Simulation summary

When Y2Tc3Rh [P63/mmc] is calculated with GGA-PBEsol, the density is 8.99 g/cm^3, the ΔE vs. competing phases is 8 meV atom⁻¹ and the DOS at the Fermi level is 0.64 per eV per atom.
When B3As2P [I-4m2] (temperature: 300) is calculated with r2SCAN meta-GGA, the largest eigenvalue of κ<sub>lat</sub> (r2SCAN, phonon BTE, T = 300 K) is 437.05 W/mK, the isotopically pure average lattice thermal conductivity at 300 K (r2SCAN, BTE) is 386.52 W/mK, the relative weight of four-phonon processes in the scattering of heat-conducting phonons at 300 K (r2SCAN Boltzmann transport) is 6.5 %, the Λ at κ<sub>cum</sub>/κ<sub>L</sub> = 0.5 (r2SCAN phonon BTE, 300 K) is 589.3 nm, the BTE-calculated LTC along the a axis at 300 K using r2SCAN is 437.05 W/mK and the lattice contribution to the thermal conductivity along b at 300 K (Boltzmann transport, r2SCAN meta-GGA) is 437.05 W/mK.
When KAl<sub>8</sub>SnBi<sub>2</sub>Sb<sub>7</sub> [R3m, No. 160] (temperature: 300) is calculated with r2SCAN meta-GGA, the relative weight of four-phonon processes in the scattering of heat-conducting phonons at 300 K (r2SCAN Boltzmann transport) is 19.7 % and the Λ at κ<sub>cum</sub>/κ<sub>L</sub> = 0.5 (r2SCAN phonon BTE, 300 K) is 53.2 nm.
When the (100) surface of AgO [P42/m] is calculated with r2SCAN meta-GGA, the surface energy γ is 0.79 J m⁻².
We ran HSE06 hybrid DFT on Y<sub>3</sub>C<sub>2</sub>Cl [P-3m1, No. 164] and found that its calculated energy band gap is 0.93 eV.
In experiments on Ga2Te5 (I4/m), the smallest direct gap is 1.36 eV (film, optical absorption corrected for scattering). When digallium pentatelluride (Ga<sub>2</sub>Te<sub>5</sub>) [Pnnm, No. 58] is calculated with HSE06 hybrid DFT, the calculated energy band gap is 1.48 eV.
We ran HSE06 hybrid DFT on the rubidium thallium cadmium telluride RbTlCdTe<sub>3</sub> [Cc, No. 9] and found that its calculated minimum direct energy gap is 1.35 eV.
We ran r2SCAN+rVV10 on Cs<sub>3</sub>AsS<sub>3</sub> [P2<sub>1</sub>3, No. 198] and found that its density is 3.65 g/cm^3, its ΔE vs. competing phases is 14 meV atom⁻¹ and its energy of cohesion is 3.23 eV atom⁻¹.
When the potassium yttrium tin sulfide KYSnS<sub>4</sub> [P2<sub>1</sub>, No. 4] is calculated with HSEsol, of the electrons alone, at long wavelengths, the birefringence δ is 0.316 and the real part of the refractive index is 2.114.
When Li<sub>2</sub>MgMn<sub>3</sub>GeAs<sub>2</sub> [P4/nmm, No. 129] (double counting: fixed, bands: r2scan, kelvin: 600, wavelength: 5000) is calculated with r2SCAN+DMFT at 600 K with no U on the anions and a fixed double counting, the E<sub>g</sub> from paramagnetic DMFT optics is 0.0 eV, the DMFT reflectance at 5000 nm is 68 %, the optical absorption coefficient α at λ = 5000 nm (DMFT) is 13.8 per μm, the ∫σ<sub>DMFT</sub>(ω)dω/∫σ<sub>band</sub>(ω)dω for ħω below 0.5 eV is 63 %, the solar absorptance α<sub>s</sub> of a planar surface (DMFT) is 56 % and the daylight transmittance of a 10 nm film of the metal from dynamical mean-field theory is 39 %.
When RbSb2O4(PO4) [C2/c] is calculated with G₀W₀@r2SCAN (with r2SCAN's spin-orbit coupling added), the calculated direct QP gap (G₀W₀+SOC) is 5.42 eV and the calculated minimum direct gap minus fundamental gap from G0W0 with spin-orbit coupling is 0.12 eV.
We ran r2SCAN meta-GGA on the magnesium aluminum titanium oxide MgAl<sub>2</sub>Ti<sub>3</sub>O<sub>10</sub> [Amm2, No. 38] and found that its calculated energy band gap is 3.22 eV.
When the strontium calcium gallium silicide SrCa<sub>3</sub>Ga<sub>4</sub>Si<sub>4</sub> [P-6m2, No. 187] is calculated with r2SCAN meta-GGA, the density is 3.76 g/cm^3, the ΔE vs. competing phases is 12 meV atom⁻¹, the energy of cohesion is 3.70 eV atom⁻¹ and the DOS at the Fermi level is 0.30 per eV per atom.
We ran r2SCAN's bands fitted to HSE06's (with spin-orbit coupling) on the tungsten molybdenum telluride W<sub>7</sub>MoTe<sub>16</sub> [P-6m2, No. 187] (temperature: 900, bands: hse06, carriers: electrons, doping: 19) and found that its input bandgap (HSE06+SOC) is 1.07 eV.
When indium triiodide (InI<sub>3</sub>) [Fddd, No. 70] is calculated with r2SCAN meta-GGA, the BTE-calculated LTC along the a axis at 300 K using r2SCAN is 0.46 W/mK, the lattice contribution to the thermal conductivity along b at 300 K (Boltzmann transport, r2SCAN meta-GGA) is 0.71 W/mK, the lattice thermal conductivity along [001] at 300 K obtained by solving the BTE with r2SCAN force constants is 0.77 W/mK, the Λ at κ<sub>cum</sub>/κ<sub>L</sub> = 0.5 (r2SCAN phonon BTE, 300 K) is 16.6 nm, the isotopically pure average lattice thermal conductivity at 300 K (r2SCAN, BTE) is 0.65 W/mK and the relative weight of four-phonon processes in the scattering of heat-conducting phonons at 300 K (r2SCAN Boltzmann transport) is 11.2 %.
When TlBaMg<sub>3</sub>V<sub>3</sub>O<sub>12</sub> [C2/c, No. 15] (temperature: 300) is calculated with Boltzmann equation in PET-MAD, on a structure that the potential relaxed and DFT didn't, the Tr(κ<sub>L</sub>)/3 at 300 K (BTE, ML interatomic potential) is 1.37 W/mK, the MLIP-BTE lattice thermal conductivity κ<sub>L</sub> in the best-conducting direction at 300 K is 1.68 W/mK, the smallest eigenvalue of κ<sub>lat</sub> (ML potential, phonon BTE, T = 300 K) is 1.10 W/mK, the κ<sub>ph</sub> anisotropy ratio (max/min, 300 K, MLFF + BTE) is 1.53, the average isotopically pure lattice thermal conductivity at 300 K (BTE, machine-learning potential) is 1.38 W/mK and the mean relative phonon linewidth at 300 K (BTE, machine-learning potential) is 3.32 %.
When SbICl<sub>2</sub> [P2<sub>1</sub>/m, No. 11] is calculated with HSE06+D3, the calculated energy band gap is 3.45 eV.
We ran r2SCAN+rVV10 on thulium(II) telluride (TmTe) [Fm-3m, No. 225] and found that its formation enthalpy is -1.41 eV atom⁻¹.
We ran r2SCAN meta-GGA on MnFeB3 [Cmcm] and found that its density is 6.04 g/cm^3, its ΔE vs. competing phases is 31 meV atom⁻¹, its energy of cohesion is 5.58 eV atom⁻¹ and its DOS at the Fermi level is 0.25 per eV per atom.
We ran r2SCAN+rVV10 on Cs2ZnGeTe4 [C2/c] and found that its modulus of rigidity is 7 GPa and its elastic modulus (E) is 20 GPa.
We ran HSE06 hybrid DFT on CdSnGeAsP [P1, No. 1] (remark: without spin-orbit coupling) and found that its calculated energy band gap is 0.06 eV.
When CuAuGaAlTe<sub>4</sub> [I-4, No. 82] is calculated with HSE06 hybrid DFT, the calculated minimum direct energy gap is 1.30 eV, the density is 6.25 g/cm^3 and the ΔE vs. competing phases is 14 meV atom⁻¹.
When the (210) surface of PbO2 [I4/m] is calculated with r2SCAN meta-GGA, the surface energy γ is 0.57 J m⁻².
When the hafnium beryllium silicide HfBeSi [P6<sub>3</sub>/mmc, No. 194] is calculated with r2SCAN meta-GGA, the net magnetic moment μ is 0.00 μB per atom.